Computed values

At the PBE level, CoPtGeSi (P2_1) shows a calculated band gap of 0.00 eV.
At the revTPSS level, Pb2CdSn3Te6 (P4/mmm) (+1% uniaxial deformation along [110], cell otherwise fixed) shows a calculated band gap of 0.00 eV.
At the r2SCAN level, hexagonal-diamond Ge (P6_3/mmc) (remark: doubtful: so small a gap may close between the k-points) shows a calculated band gap of 0.09 eV.
According to HSEsol, LaYLu2O6 (P4/mmm) has a calculated band gap of 2.87 eV.
According to r2SCAN, Pb2CdH6 (I4/mmm) has a calculated band gap of 0.00 eV.
According to PBE0@PBE, Ba2ZrPbO6 (P4/mmm) (+1.5% uniaxial strain parallel to [001]) has a calculated band gap of 2.38 eV.
At the LDA level, Hf3Sn3N8 (R-3m) (+2% biaxial strain in the (11-20) plane) shows a calculated band gap of 0.00 eV.
According to PBEsol, ordered CuCl0.25I0.75 (Cm) (under +1.8% shear between [001] and [010]) has a calculated band gap of 0.76 eV.
At the HSE06 level, BaPbSn2O6 (P4/mmm) shows a calculated band gap of 2.93 eV.
In experiments on unstrained CdSnO3 (Pnma), the band gap is 3.0 eV (powder). According to HSE06@PBE, CdSnO3 (C2/m) (-1% biaxial strain in the (001) plane) has a calculated band gap of 2.08 eV.
According to HSE06@PBE, cubic CaHfO3 (at a pressure of 6 GPa) has a calculated band gap of 5.63 eV.
Experiment gives unstrained BN (hexagonal, P63/mmc) a band gap of 5.8 eV (298 K). At the PBE+D3(BJ) level, w-BN (P6_3mc) (-3% uniaxial deformation along [11-20], cell otherwise fixed) shows a calculated band gap of 4.88 eV.
At the r2SCAN level, SnHfSi2O8 (P2/m) (Pm ordered phase, 67% dissimilar pairs) (remark: doubtful: a label or description may not fit the structure that was computed) shows a calculated band gap of 2.72 eV.
According to GW (G0W0 from PBE), BaSr2O3 (P-3m1) (-3% uniaxial strain parallel to [0001]) has a calculated band gap of 4.18 eV.
According to PBEsol, BeCdNI (P3m1) (at a pressure of 5 GPa) has a calculated band gap of 0.84 eV.
At the PBE+D3(BJ) level, LuAlO3 (R-3c) shows a calculated band gap of 5.00 eV.
At the HSE06@PBE level, a sheet of PtZrSSe3 (+1.5% biaxial strain in its plane) shows a calculated band gap of 1.33 eV.
At the RPBE+SOC level, WTi3Si3Ge (Pm) shows a calculated band gap of 0.00 eV.
At the PBE0@PBE level, W2MoO9 (Cmmm) shows a calculated band gap of 2.48 eV.
At the B3LYP level, Cd3MnTe4 (Pmm2) (+3% biaxial strain parallel to (001)) shows a calculated band gap of 1.94 eV.
According to revPBE, RbBiRu2O6 (P4/mmm) (constrained to the KBiRu2O6 lattice) has a calculated band gap of 0.00 eV.
At the r2SCAN+rVV10 level, CuAu (Pm-3m) shows a calculated band gap of 0.00 eV.
At the r2SCAN level, ZrWO5 (I4mm) shows a calculated band gap of 1.80 eV.
At the PBEsol0 level, InGaS2 (Pmn21) shows a calculated band gap of 2.80 eV.